Computed values

With DD-r2SCAN, we obtain for the Cl<sub>O</sub>–H<sub>i</sub> center in cubic Cu<sub>2</sub>O (cuprous oxide) (space group Pn-3m, #224) (most favourable atomic arrangement for each defect charge) (remark: the supercell may bias an open shell's anisotropy; not checked against measurements) a biaxial strain coefficient of the defect formation energy ((001) plane, tensile positive), lowest value over all orientations, charge state +1, Fermi energy at the valence-band edge of -31 meV/%, a biaxial strain coefficient of the defect formation energy ((001) plane, tensile positive), highest value over all orientations, charge state +1, Fermi energy at the valence-band edge of 13 meV/%, a strain derivative of the defect formation energy for uniaxial stress along [110] (tensile strain positive), charge state +1, E<sub>F</sub> at the VBM, minimum over defect orientations of -36 meV/% and a maximum strain derivative of the defect formation energy over orientations, uniaxial tension along [110], charge state +1, Fermi level at the VBM of 20 meV/%.
Calculations on the O-transfer step from adsorbed CHCHO to the Pt(111) surface, CHCHO* → C<sub>2</sub>H<sub>2</sub>* + O* with harmonic transition-state theory on r2SCAN+rVV10//rev-vdW-DF2 (remark: the same calculation in rev-vdW-DF2 missed its lab check on barriers) yield a base-10 logarithm of the forward reaction rate constant in s⁻¹ at 200 °C of -4.8, a base-10 logarithm of the forward reaction rate constant in s⁻¹ at 300 °C of -1.7, a base-10 logarithm of the forward reaction rate constant in s⁻¹ at 400 °C of 0.4 and a log10 of the reverse rate constant in s⁻¹ at 300 °C, per site at unit coverages of 0.1.
With optB88-vdW//rev-vdW-DF2, we obtain for c-C(CH<sub>2</sub>CH<sub>3</sub>)(O)CHCHCHCH/Ni(111) (remark: the same calculation in rev-vdW-DF2 missed its lab check) a formation energy referenced to gas-phase CH<sub>4</sub>, H<sub>2</sub>O and H<sub>2</sub> of 6.14 eV.
Calculations on the reaction Ru(tmm)(CO)3 → Ru(tmm)(CO)2* + CO (Ru(tmm)(CO)3 = tricarbonyl(trimethylenemethane)ruthenium) at a full inhibitor layer of butanethiol (bound by BuSH + OH* → C4H9S* + H2O; 2.7 per nm²), less one molecule per cell, on amorphous TiO<sub>2</sub> with 4.1 OH/nm² (supercell area 1.46 nm², p<sub>gas</sub> = 10 Pa) with transition-state theory on r2SCAN+rVV10 (remark: not checked against measurements; from a constrained structure, not a true saddle; one patch of a glass that a learned potential made; with estimated vibrations) yield a lg(r<sub>net</sub> / s⁻¹) per site, competing pathways excluded, T = 150 °C of -14.9, a lg(r<sub>net</sub> / s⁻¹) per site, competing pathways excluded, T = 250 °C of -12.2 and a lg(r<sub>net</sub> / s⁻¹) per site, competing pathways excluded, T = 350 °C of -10.4.
With transition-state theory on rev-vdW-DF2//r2SCAN+rVV10, we obtain for the reaction SiH2* → SiH* + H* (decomposition of an adsorbed fragment; the group's H moves to a surface Si atom that is two bonds from its site) bridging the two atoms of one dimer (Si and Si) on otherwise clean Si(001)-2×1 with an in-plane strain of −3.0% (2.22 nm² surface cell) (remark: r2SCAN+rVV10 missed its lab check on barriers; the path was followed in a higher electronic state) a log10 k (k in s⁻¹) at 400 °C of 6.0, a log10 k (k in s⁻¹) at 600 °C of 7.6, a log10 k (k in s⁻¹) at 800 °C of 8.6 and a log10 k (k in s⁻¹) at 1000 °C of 9.3.
Calculations on the Si<sub>Hf</sub>–Li<sub>i</sub> center in monoclinic hafnium oxide (space group P2<sub>1</sub>/c, #14) (charge -1, C1 symmetry, atom: the defect's Li, with 5 O, 1 Si and 4 Hf as neighbours) with r2SCAN meta-GGA yield a largest principal self-force constant with all other atoms frozen of 9.17 eV/Å², a second-largest eigenvalue of the single-atom Hessian (all other atoms frozen) of 5.74 eV/Å² and a self-force constant along the softest principal axis with the rest of the lattice frozen of 5.06 eV/Å².
Calculations on Nb on Zr's site in free-standing monolayer ZrNCl (β) with dielectric-dependent range-separated hybrid r2SCAN (remark: a shallow level, mostly set by the cell's size; depends on the cell's size; such values missed their lab check) yield a (+1/0) charge transition level above the VBM of 3.03 eV, a (+1/0) charge transition level below the CBM of 0.85 eV and a Fermi-level position of the +1/0 charge-state transition, with the vacuum level as zero of -4.94 eV.
Calculations on the aqueous cleavage of the Al-O bond of [Al(H2O)5-OH2]³⁺ by water (3 extra explicit H2O, pure water, water-exchange reaction) with ωB97M-V/SMD//B3LYP-D4 (remark: this method missed its lab check; continuum solvation is poor at so high a charge) yield a ΔE<sub>el</sub>(separated reactants → reactant complex) of -92.5 kJ/mol, a transition-state electronic energy for Al–O bond cleavage relative to separated reactants of -24.7 kJ/mol and a ΔE<sub>elec</sub> of the product complex vs. separated reactants of -91.3 kJ/mol.
Calculations on the gas-phase dissociative ionization e⁻ + B(tBu)Cl2 → B(tBu)Cl⁺ + Cl + 2 e⁻ with r2SCAN-D4//ωB97X-D3(BJ) (remark: not checked against measurements) yield a thermodynamic threshold energy at 0 K of 11.57 eV.
With LAK on r2SCAN geometries, we obtain for the F-43m InAs host with cadmium incorporated at 1.56% of the indium lattice positions (2.8×10²⁰ cm⁻³) (periodically repeated neutral impurity, at the pure host's r2SCAN+rVV10 lattice constants, SOC not included) (remark: the same calculation in HSE06 missed its lab check) a computed doping-induced band gap change between the host-like band edges of -0.016 eV.
With r2SCAN+rVV10//rev-vdW-DF2, we obtain for SiH<sub>4</sub>* + F* → SiH<sub>3</sub>* + HF* on Si-terminated RhSi(011) (MnP-type, b < a < c) (remark: the same calculation in rev-vdW-DF2 missed its lab check; only an estimate, as no saddle converged) an activation energy E<sub>a</sub> (reference: reactants adsorbed separately) of 0.95 eV.
With optB88-vdW//rev-vdW-DF2, we obtain for L12 scandium trialuminide a formation enthalpy of -0.49 eV per atom. Experimentally, it has a formation enthalpy of -174 kJ/mol (L12 ordered cubic, 300 K).
Calculations on the Nb–Tc pair (neutral atoms, isolated) (lowest-lying state found, measured from the free-atom dissociation limit) with scalar-relativistic Hartree-Fock (remark: not checked against measurements) yield an interatomic potential energy U(r) at r = 0.7 Å of 866.1 eV, an interatomic potential energy U(r) at r = 0.8 Å of 520.6 eV, an interatomic potential energy U(r) at r = 0.9 Å of 308.1 eV, an interatomic potential energy U(r) at r = 1 Å of 182.5 eV, an interatomic potential energy U(r) at r = 1.1 Å of 108.9 eV and an interatomic potential energy U(r) at r = 1.2 Å of 65.09 eV.
With rev-vdW-DF2, we obtain for splitting of chemisorbed SiF<sub>2</sub>I into adsorbed SiFI and a fluorine adatom on Si-terminated TaSi<sub>2</sub>(10-12) (remark: this method missed its lab check) a barrier height from the adsorbed reactant to the transition state of 0.57 eV.
With r2SCAN+rVV10, we obtain for one Ta atom on substrate-free monolayer 1H-WSe<sub>2</sub> with an isolated O_Se point defect in the top Se sublayer (remark: this method missed its lab check; a lower state that displaces an atom of the sheet isn't counted) an adsorption energy at the most stable site, relative to the isolated atom (positive = bound) of 3.87 eV, a lowest-energy-site energy with respect to bulk tantalum of 4.44 eV and a ΔE<sub>min</sub> (ref. adatom on pristine sheet) of -1.88 eV.
With ωB97M-V//ωB97X-D3(BJ), we obtain for the splitting of CuF(OH)⁺ in vacuum into neutral CuF and the OH cation (remark: not checked against measurements; the double hybrid and the other functionals disagree; a ground state's spin is unsure) a dissociation energy (T = 0 K) of 4.64 eV.
Calculations on F on O's site in a stack of orthorhombic Hf0.5Zr0.5O2 between TiN(111) electrodes (1.1 Å from the electrode's outer plane at interface 1, at a site bonded to 3 Ti + 1 Zr, 6.3×10¹³ per cm²) with HSE06 hybrid DFT (remark: one site in one model; includes another atom's leaving its site; run without spin) yield a number of electrons the electrode gains from the defect, from Bader analysis of 1.20 and a Bader charge on F of -0.86 e.
Calculations on N(CH3)2(a) + N2H4(a) → HN(CH3)2(a) + NH2NH(a) on a W(110) surface with harmonic transition-state theory on r2SCAN+rVV10//rev-vdW-DF2 (remark: the same calculation in rev-vdW-DF2 missed its lab check on barriers) yield a log10 of the forward rate constant in site⁻¹ s⁻¹ at 200 °C and unit coverages of 7.0, a log10 of the forward rate constant in site⁻¹ s⁻¹ at 300 °C and unit coverages of 8.0, a log10 of the forward rate constant in site⁻¹ s⁻¹ at 400 °C and unit coverages of 8.7 and a log10 of the reverse rate constant in s⁻¹ at 300 °C, per site at unit coverages of 3.1.
Calculations on the reaction Si-O + HCl → Si-Cl + H-O of one molecule with one Si-O bond in 7 at.% F-doped silica glass (SiOF) modeled as Si<sub>36</sub>F<sub>8</sub>O<sub>68</sub> (for cleavage of one 1.63 Å bond selected for a low transition-state energy, where the attacked Si has 4 O neighbors and the departing O has 2 Si neighbors, with an Si–O–Si angle of 132°) with rev-vdW-DF2 on r2SCAN+rVV10 geometries (remark: the same calculation in r2SCAN+rVV10 missed its lab check on reaction energies; the glass is a bond-switching model) yield an energy of the product minus that of the free molecule plus the empty glass of 0.84 eV.
Calculations on the (3 -1 1) face of cubic RuAl (ruthenium aluminide) (space group Pm-3m, #221) (unreconstructed, vicinal to Al-ended (100), third lowest-energy edge termination in PBEsol at midway chemical potentials, whose least coordinated atom is Al with 7 neighbours, with 1 fewer Al atom per period than the crystal and its terraces would have) with r2SCAN+rVV10 on rescaled PBEsol geometries (remark: not checked against measurements; run without spin, though a magnetic state lies lower) yield a workfunction of 4.32 eV.
Calculations on the point defect Bi<sub>In</sub> in bixbyite indium oxide (In site with O coordination number 6 and average bond distance 2.19 Å, supercell moment 1 μB for charge +1, 0 μB for charge 0) with DD-r2SCAN yield a ΔQ in the one-dimensional configuration coordinate diagram (+1/0) of 1.45 amu^½ Å and a maximum atomic displacement between charge states +1 and 0 of 0.11 angstrom.
With PBE0-D3(BJ)//ωB97X-D3(BJ), we obtain for the gas-phase dissociative electron attachment e⁻ + SiMe3Br → SiMe2Br + CH3⁻ (remark: not checked against measurements) a thermodynamic threshold energy at 0 K of 3.85 eV.
Calculations on neutral Si–N hydrolysis of Si(NH<sub>2</sub>)<sub>2</sub>F-NHSiH<sub>3</sub> (Si3N4 cluster model) in water (neat H₂O, associative path, 3 added explicit H₂O) with ωB97M-V/C-PCM//B3LYP-D4 (remark: this method missed its lab check) yield a Gibbs energy ΔG at 25 °C of the third intermediate (an adduct) referenced to infinitely separated reactants of 33.1 kJ/mol, a ΔG of adduct intermediate IM4 with respect to the separate reactants at 25 °C of 14.6 kJ/mol and a ΔG of the product complex vs. separated reactants (25 °C) of -49.4 kJ/mol.
With r2SCAN meta-GGA, we obtain for Al on Ti's site in a stack of amorphous Ta<sub>2</sub>O<sub>5</sub> between TiN(001) electrodes with 5.2 more O per nm² (in the interfacial atomic layer of the electrode at interface 1, 5 N and 1 O nearest neighbours, areal density 8.6×10¹³ cm⁻²) (remark: one site in one model) a length of the shortest bond formed by the Al atom, with O of 1.79 angstrom and a Bader charge on Al of 2.54 e.